Simulation summary

When ordered TiSi0.5Ge0.5 (Pmmm, #47) ([100] axis strained uniaxially by -0.8%) is calculated with LDA, the density of states within about 0.2 eV of the Fermi level is 0.590 states/eV per atom.
When ordered Hf0.5Ti0.5Mo0.5W0.5O4 (Pmmm, #47) (+2% equibiaxial strain in (100)) is calculated with GGA-PBE, the spin polarisation near the Fermi level is 28.57 %, the largest spin moment on one atom is 1.265 μB, the energy relative to the unstrained cell is 9.296 meV/atom and the mean in-plane stress, positive in tension is 6.399 GPa.
When Pt6MgSrO8 (Pm-3, #200) is calculated with GGA-PBE, the formation energy is -0.96 eV/atom.
We ran GGA-PBEsol on a sheet of HfZrS4 and found that its electron affinity is 5.29 eV.
We ran GGA-PBE on Ni5La3Ge (Imma, #74) and found that its net magnetic moment is 0.00 μB/atom.
When a two-dimensional crystal of BiSbS3 is calculated with LDA, the calculated smallest direct gap is 0.883 eV.
When IrMn3 (P6_3/mmc, #194) is calculated with GGA-PBE, the volume is 11.7 Å³/atom.
In experiments on unstrained TaYO4 (P2/c), the volume is 12.21 Å³/atom (diffraction). When M'-type TaYO4 ([010] axis strained uniaxially by -0.5%) is calculated with GGA-PBE, the volume is 12.6 Å³/atom.
When SnSe (alpha-SnSe, GeS type, orthorhombic Pnma) is measured, the bulk modulus is 31.1 GPa (synchrotron powder XRD in DAC). When rock-salt SnSe (Fm-3m, #225) is calculated with CHGNet 0.3.0 (machine-learned potential), the bulk modulus is 46 GPa.
We ran mBJ on ordered Sn0.5Ge0.5O2 (Pmn2_1, #31) and found that its calculated smallest direct gap is 2.752 eV.
We ran PBE+D3 on ordered GaAs0.25P0.25Sb0.5 (Pm, #6) (remark: doubtful: the cell isn't fully relaxed) and found that its lowest optical phonon at the zone centre (negative if imaginary) is -105.8 cm⁻¹.
When a two-dimensional crystal of MoNbTe4 is calculated with optB88-vdW, the work function is 5.09 eV.
When La3Ge2N3O4 (Immm) is calculated with GGA-PBE, the formation energy is -1.77 eV/atom.
We ran PET-OMAD-S (machine-learned potential) on Zr4CAs4 (I4/mmm) and found that its volume is 25.7 Å³/atom.
We ran HSE06@PBE on chalcopyrite MgGeAs2 (in the unit cell of MgSiAs2) and found that its calculated smallest direct gap is 1.592 eV.
When InGaAlP3 (P3m1) is calculated with GGA-PBEsol, the transverse speed of sound in a polycrystal is 3.306 km/s and the elastic Debye temperature is 391.5 K.